Computed values

Task: estimate the TPSS result for MnP-type RuP (under 8 GPa).
Answer: density of states N(E) averaged over approximately EF ± 0.2 eV 0.521 states/eV per atom

Task: estimate the r²SCAN+D3(BJ) result for C4H4GaI3N2 in P-1.
Answer: me* 5.07 m_0

Task: estimate the HSE12 result for YTaN2O in P4mm.
Answer: theoretical energy band gap 2.7 eV
When YTaN2O (alloy, Pnma) is measured, the band gap is 2.1 eV (diffuse reflectance).

Q: What does PBEsol give for cubic Mg2Si (remark: doubtful: the gap is so narrow that the bands may be crossed or inverted)?
A: The theoretical minimum direct energy gap is 1.888 eV.
Experimentally, it has a smallest direct gap of 2.27 eV (antifluorite, E0 transition at k = 0, tentative assignment, electroreflectance).

Q: What does r²SCAN give for Ag3InSb2 (silver indium antimonide) in Cmcm?
A: The density of states N(E) averaged over approximately EF ± 0.4 eV is 0.379 states/eV per atom.

Task: estimate the PBEsol result for ordered FeSn0.5Si0.5 in P4/mmm (using the Fe2GaSi cell parameters).
Answer: density of states N(E) averaged over approximately EF ± 0.2 eV 0.371 states/eV per atom, average band velocity magnitude at EF 2.975 10⁵ m/s, arithmetic mean of the Voigt and Reuss shear moduli 142.5 GPa, Young's modulus (Voigt–Reuss–Hill average) 378.4 GPa, C11 562.4 GPa and C12 225.2 GPa

Task: estimate the PBEsol result for ordered AlP0.25Sb0.75 in R3m.
Answer: average volume per atom 27 Å³/atom

Q: What does PET-OMAD-S (machine-learned potential) give for Au3BrI2 in Imm2 (remark: without LO-TO splitting)?
A: The top zone-centre optical mode is 213 1/cm.